Within PBE+D3(BJ), TeSe5 (C2) (C2 order with 33% unlike pairs) is found to have an average volume per atom of 25.6 Å^3/atom.
Within DFT-PBE, BaMnPAs (I4/mmm) is found to have a largest local magnetic moment (spin contribution) of 3.095 μB.
Within DFT (LDA), α-cesium lead iodide (at 2 GPa) is found to have a calculated direct gap E<sub>g</sub>,dir of 0.626 eV.
Within DFT-PBEsol, TaNb<sub>3</sub>P<sub>4</sub> (C2) ((010) in-plane biaxial strain of +1.5%) is found to have a cell length a of 4.762 angstrom, a lattice constant b of 11.12 angstrom, a c of 4.762 angstrom, a density of 7.684 g/cm^3, a mean nearest-neighbour (NN) spacing of 2.522 angstrom and a shortest bond length from Nb to its first coordination sphere of 2.521 angstrom.
Within PET-OMat-S+D3(BJ) (machine-learned potential), GaAlO<sub>3</sub> (Cm) (+0.8% [001] uniaxial strain) is found to have an average volume per atom of 10.1 Å^3/atom.
Within DFT (LDA), RbCuInN<sub>2</sub> (P-4m2) is found to have a density of electronic states g(E) within roughly 0.2 eV on either side of the Fermi level of 0.920 states/eV per atom.
GeSi3C4 (P3m1) (on the lattice of PbSi3C4) was studied in DFT-PBEsol, where its calculated direct gap E<sub>g</sub>,dir equals 3.114 eV.
Within MEAM (force field), Co<sub>5</sub>Pd<sub>3</sub> (C2/m) is found to have a bulk modulus B of 270 GPa.
Zn6WO8 (Fm-3m) was studied in DFT (LDA) (remark: doubtful), where its Hill-averaged shear modulus G<sub>H</sub> equals 46.66 GPa, its VRH-averaged elastic modulus E equals 125.6 GPa, its elastic constant C<sub>11</sub> equals 182.9 GPa, its elastic constant C<sub>12</sub> equals 112.9 GPa, its elastic constant C<sub>44</sub> equals 56.57 GPa and its Poisson's ratio (Voigt–Reuss–Hill average) equals 0.346.
VSnS<sub>2</sub>Se<sub>2</sub> (P3m1) ((0001) in-plane biaxial strain of +0.8%) was studied in DFT (LDA), where its average volume per atom equals 20.7 Å^3/atom.
MoSeTe (P-6m2) ((0001) in-plane biaxial strain of -3%) was studied in r²SCAN+D3(BJ) (remark: without LO-TO splitting), where its highest phonon wavenumber at q = 0 (without LO–TO splitting) equals 353 cm⁻¹.
Within DFT-r2SCAN, V<sub>10</sub>Sn<sub>3</sub>Si<sub>3</sub> (P-62m) is found to have a cell length a of 7.414 angstrom, a c of 5.026 angstrom, a density of 6.592 g/cm^3, a mean nearest-neighbour (NN) spacing of 2.474 angstrom, a shortest bond length from Sn to its first coordination sphere of 2.629 angstrom and a maximum first-shell Sn–neighbour separation r<sub>max</sub> of 2.944 angstrom.
GeSi2 (Imm2) (+1.6% biaxial strain in the (001) plane) was studied in PET-OMAD-S (machine-learned potential), where its average volume per atom equals 21.1 Å^3/atom.
Within MS2, WTiC<sub>2</sub> (P3m1) is found to have a density of electronic states g(E) within roughly 0.4 eV on either side of the Fermi level of 0.500 states/eV per atom.
Within rVV10, TiW<sub>3</sub>O<sub>8</sub> (P2/m) is found to have a heat of formation of -2.31 eV/atom.
Sr<sub>2</sub>HfTiO<sub>6</sub> (I4/m) (uniaxial [110] strain of +2%, laterally clamped) was studied in DFT-PBE, where its mean nearest-neighbour (NN) spacing equals 2.134 angstrom, its shortest bond length from Hf to its first coordination sphere equals 2.078 angstrom and its maximum first-shell Hf–neighbour separation r<sub>max</sub> equals 2.106 angstrom.
Within PET-OMat-S (machine-learned potential), YSc<sub>2</sub>AlN<sub>4</sub> (I-4m2) is found to have a lowest ω<sub>opt</sub>(Γ) (< 0 if imaginary) of -211.2 cm⁻¹.
Within DFT-PBE, SnSiO<sub>4</sub> (Pmn2<sub>1</sub>) ((001) in-plane biaxial strain of -1%) is found to have a harmonic average of the effective mass of holes over crystal directions of 1.569 m_0, a strain energy E<sub>s</sub> of 2.400 meV/atom and a mean in-plane stress σ<sub>∥</sub> (positive = tensile) of -3.570 GPa.
Within DFT-r2SCAN, Ti<sub>3</sub>VSi<sub>8</sub> (Amm2) ((001) in-plane biaxial strain of -1.6%) is found to have an average volume per atom of 13.6 Å^3/atom.
Co<sub>2</sub>Ni<sub>2</sub>Cu (R-3m) was studied in RPBE (remark: doubtful: it includes the strain energy of another functional's geometry), where its heat of formation equals 0.10 eV/atom.
GaN<sub>5</sub>O<sub>14</sub> (I-4) ((001) in-plane biaxial strain of +3%) was studied in r²SCAN+D3(BJ), where its strain energy E<sub>s</sub> equals 0.564 meV/atom and its mean in-plane stress σ<sub>∥</sub> (positive = tensile) equals 0.702 GPa.
Within r²SCAN+D3(BJ), Ga<sub>2</sub>Se<sub>2</sub>Te (R3m) is found to have a calculated E<sub>gap</sub> of 0.00 eV.
CdZnSSe (Pmc2<sub>1</sub>) (uniaxial [010] strain of +2.4%, laterally clamped) was studied in DFT-r2SCAN, where its calculated E<sub>gap</sub> equals 1.47 eV. Experimentally, Cd0.5Zn0.5S0.5Se0.5 (wurtzite, P63mc) has a band gap of 2.43 eV (film, 300 K, optical transmission).
WPO5 (Pnma) (-1% uniaxial strain along [010]) was studied in DFT-PBEsol (remark: doubtful), where its density of electronic states g(E) within roughly 0.4 eV on either side of the Fermi level equals 0.369 states/eV per atom.